Calculated properties

crystal, space group, system, functional, cell volume per atom [Å3/atom], experiment
Cu2MgSnTe4, I-4, -, r2SCAN+rVV10, 29, -
Ca3Pd7As4, C2/m, -, DFT-r2SCAN, 18, -
Mn2Ni, I4/mmm, -, DFT-r2SCAN, 13, -
Bi2Mg4O9, P-3c1, -, DFT-HSE06, 11, -
Ba3P14, P21/c, -, DFT-r2SCAN, 26, volume = 24.94 Å³/atom (diffraction)
LiSc4O5, I4/m, -, DFT-r2SCAN, 10, -
Sn2O3, R-3, -, r2SCAN+rVV10, 17, -
Ba4ZnSi3, Pmm2, -, DFT-r2SCAN, 33, -
Cr3Mn3Ni16Si7, R3m, -, DFT-r2SCAN, 12, -
Fe4(PO4)3, Cc, -, r2SCAN+U, 12, -
CuPt-ordered Ga0.5Al0.5As, -, -, r2SCAN+rVV10, 23, -
La3PbBiBr2, P3m1, non-spin-polarized, r2SCAN+rVV10, 39, -
Sc4GeS2, Cmcm, -, DFT-r2SCAN, 19, -
PaCF, C2/m, -, DFT-r2SCAN, 14, -
SiSe, Pnma, -, rev-vdW-DF2, 22, -
InSiSe3, P-31m, -, DFT-r2SCAN, 26, -